HfZr2N3 (I4/mmm), C substituting for N (next to 4 Hf and 2 Zr), 6.67% C
functional: DFT-PBE
N(E) within ~0.4 eV of E_F: 0.317 states/eV per atom

monoclinic Ti3Hf2N5 (C2/m)
functional: DFT-PBEsol
N(E) within ~0.4 eV of E_F: 0.393 states/eV per atom

orthorhombic Ti4Si3Ge (Fmmm), Al on the Si site (Al_Si) (next to 4 Si and 8 Ti), doped with 8.33% aluminum
functional: DFT (r2SCAN)
N(E) within ~0.4 eV of E_F: 0.554 states/eV per atom

triclinic W3NbS2Se6 (P1), neutral O at an interstitial site (O_i), simulation box of 24 atoms
functional: PBE+D3(BJ)
remark: doubtful
N(E) within ~0.4 eV of E_F: 0.296 states/eV per atom

orthorhombic NbScB2 (Pmc21)
functional: DFT (LDA)
N(E) within ~0.4 eV of E_F: 0.544 states/eV per atom

trigonal Si2CGe (P3m1), Ga on the Si site (Ga_Si) (3-fold site), 1 in every 18 substituted
functional: DFT-PBE
N(E) within ~0.4 eV of E_F: 0.167 states/eV per atom

cubic TiH (Fm-3m)
functional: DFT-PBEsol
N(E) within ~0.4 eV of E_F: 0.862 states/eV per atom

orthorhombic VMnO4 (Pmn21)
functional: DFT-PBE
N(E) within ~0.4 eV of E_F: 0.334 states/eV per atom
electron spin polarization in an energy window around E_F: 75.28 %
largest on-site spin moment: 2.471 Bohr magnetons

orthorhombic Ni2GeSi (Pmc21)
functional: DFT (r2SCAN)
N(E) within ~0.4 eV of E_F: 0.270 states/eV per atom

monoclinic Si4GeSn3 (Cm), Bi on the Ge site (Bi_Ge), 1 in every 4 substituted
functional: DFT-PBE
N(E) within ~0.4 eV of E_F: 0.140 states/eV per atom

cubic NiO (Fm-3m)
functional: revTPSS
N(E) within ~0.4 eV of E_F: 0.234 states/eV per atom
electron spin polarization in an energy window around E_F: 2.86 %
largest on-site spin moment: 1.634 Bohr magnetons
lab value: ordered moment = 2 μB (rock salt, for Ni)

cubic ZrN
functional: DFT (r2SCAN)
N(E) within ~0.4 eV of E_F: 0.322 states/eV per atom
Hill shear modulus: 159.4 GPa
aggregate Young's modulus Y (VRH): 398.1 GPa
elastic stiffness constant C11: 566.5 GPa
elastic stiffness constant C12: 113.0 GPa
elastic stiffness constant C44: 125.5 GPa
lab value: shear modulus = 160 GPa, Young's modulus = 510 GPa (fcc), C11 = 471 GPa (295 K, neutron scattering), C12 = 88 GPa (rock salt), C44 = 138 GPa (295 K, neutron scattering)